{"formula": "CuAu-ordered GaAlN2", "xc": "PBE", "computed band gap [eV]": 2.92}
{"formula": "4H-zinc(II) sulfide", "case": "relaxed from P63mc", "xc": "r2SCAN", "computed band gap [eV]": 2.83, "measured": "band gap 3.85 eV (4H)"}
{"formula": "cubic lithium antimonide", "case": "uniaxially strained by +1.6% along [110]", "xc": "mBJ", "computed band gap [eV]": 1.11, "measured": "unstrained Li3Sb (β, Fm-3m): band gap 1.25 eV"}
{"formula": "trigonal yttrium(III) oxide (Y2O3)", "sg": "#164", "case": "at the lattice parameters of La2O3", "xc": "HSE06", "computed band gap [eV]": 5.01, "measured": "unstrained Y2O3 (cubic, Ia-3): band gap 5.6 eV"}
{"formula": "rock-salt SrTe", "sg": "Fm-3m", "case": "-1.2% biaxial strain in the (110) plane", "xc": "PBE0@PBE", "computed band gap [eV]": 2.97, "measured": "unstrained SrTe (Fm-3m): smallest direct gap 3.6 eV (optical spectroscopy)"}
{"formula": "zinc-blende cadmium telluride", "case": "biaxially strained by +1% in the (001) plane", "xc": "GW (G0W0 from PBEsol)", "computed band gap [eV]": 1.25, "measured": "unstrained CdTe (F-43m): band gap 1.49 eV (300 K)"}
{"formula": "zinc-blende SiGe", "case": "biaxially strained by -1% in the (001) plane", "xc": "PBE0", "computed band gap [eV]": 1.63, "measured": "Si0.5Ge0.5 (alloy, amorphous): optical gap 1.45 eV (film, hydrogenated a-Si,Ge:H, about 50 at.% Ge, glow discharge, Tauc plot)"}
{"formula": "CdCN2", "sg": "R-3m", "xc": "LDA", "computed band gap [eV]": 2.17}
{"formula": "2H-silicon carbide", "sg": "#186", "case": "biaxially strained by +1.5% in the (0001) plane", "xc": "HSE06@PBE", "computed band gap [eV]": 3.33, "measured": "unstrained SiC (2H, P63mc): band gap 3.3 eV"}
{"formula": "diamond-cubic germanium", "xc": "PBEsol", "computed band gap [eV]": 0.00}
{"formula": "rhombohedral GaInN2", "sg": "#160", "xc": "HSE06@PBE", "computed band gap [eV]": 1.17, "measured": "In0.5Ga0.5N (alloy, wurtzite, P63mc): band gap 1.75 eV (film, 295 K, optical absorption)"}
{"formula": "trigonal BeHgZnTe3", "sg": "#156", "xc": "GW (G0W0 from PBE)", "computed band gap [eV]": 1.20}
{"formula": "zinc-blende gallium(III) nitride", "xc": "HSE06@PBE", "computed band gap [eV]": 3.01, "measured": "band gap 3.3 eV (zincblende, 0 K, direct)"}
{"formula": "hexagonal Nb2HfC", "sg": "#194", "xc": "LDA", "computed band gap [eV]": 0.00}
{"formula": "cubic potassium tantalum oxide", "case": "biaxially strained by +1.5% in the (001) plane", "xc": "PBEsol", "computed band gap [eV]": 1.99, "measured": "unstrained KTaO3 (Pm-3m): band gap 3.4 eV"}
{"formula": "cubic cadmium selenide", "sg": "#216", "case": "+2.4% (001) biaxial strain, out-of-plane dimension fixed", "xc": "HSE06@PBE", "computed band gap [eV]": 1.21, "measured": "unstrained CdSe (zincblende, F-43m): band gap 1.7 eV (300 K)"}
{"formula": "NaCl-type strontia", "case": "at a pressure of 3 GPa", "xc": "GW (G0W0 from PBE)", "computed band gap [eV]": 4.89, "measured": "SrO (Fm-3m) at ambient pressure: band gap 5.7 eV"}
{"formula": "NiAs-type NiTe", "sg": "P63/mmc", "xc": "HSE03", "computed band gap [eV]": 0.00}
{"formula": "KLiSe", "sg": "P4/nmm", "case": "+1.5% biaxial strain in the (110) plane", "xc": "GW (G0W0 from PBEsol)", "computed band gap [eV]": 4.06}
{"formula": "Zr2NbB6", "sg": "R-3m", "xc": "r2SCAN", "computed band gap [eV]": 0.00}
{"formula": "rock-salt sodium bromide", "case": "at a pressure of 1.5 GPa", "xc": "HSE06", "computed band gap [eV]": 5.50, "measured": "NaBr (Fm-3m) at ambient pressure: band gap 7.1 eV"}
{"formula": "stishovite (SiO2)", "sg": "P42/mnm", "case": "-2.4% uniaxial strain along [110]", "xc": "GLLB-SC", "computed band gap [eV]": 8.86, "measured": "unstrained SiO2 (P42/mnm): optical gap 8.75 eV (single crystal, 290 K, optical absorption threshold)"}
{"formula": "ScAlN2", "sg": "P-4m2", "case": "on the lattice of GaAlN2", "xc": "HSE06", "computed band gap [eV]": 3.15}
{"formula": "hexagonal calcium selenide (CaSe)", "sg": "#194", "xc": "HSE06@PBE", "computed band gap [eV]": 3.41, "measured": "CaSe (Fm-3m): band gap 3.85 eV"}
{"formula": "pyrite-type RuS2", "sg": "Pa-3", "xc": "HSEsol", "computed band gap [eV]": 1.48, "measured": "band gap 1.25 eV (pyrite, n-type)"}
{"formula": "cubic CsK3I4", "sg": "#221", "xc": "HSE06@PBE", "computed band gap [eV]": 4.70}
{"formula": "AlBPSb", "sg": "P3m1", "case": "+0.8% uniaxial strain along [0001]", "xc": "PBE0", "computed band gap [eV]": 1.94}
{"formula": "tetragonal BeZnS2", "sg": "#115", "case": "uniaxially strained by +1% along [100]", "xc": "r2SCAN0", "computed band gap [eV]": 5.03}
{"formula": "antiperovskite K3IO", "xc": "PBEsol+SOC", "computed band gap [eV]": 1.06}
{"formula": "rock-salt scandium arsenide", "sg": "#225", "case": "biaxially strained by -2.4% in the (001) plane", "xc": "PBE", "computed band gap [eV]": 0.00, "measured": "unstrained ScAs (Fm-3m): band gap 0 eV (metallic, no gap)"}
{"formula": "cubic PdAsS", "sg": "#198", "case": "at the lattice parameters of NiAsS", "xc": "HSE06", "computed band gap [eV]": 0.00}
{"formula": "tetragonal TaW2", "sg": "#139", "xc": "LDA+SOC", "computed band gap [eV]": 0.00}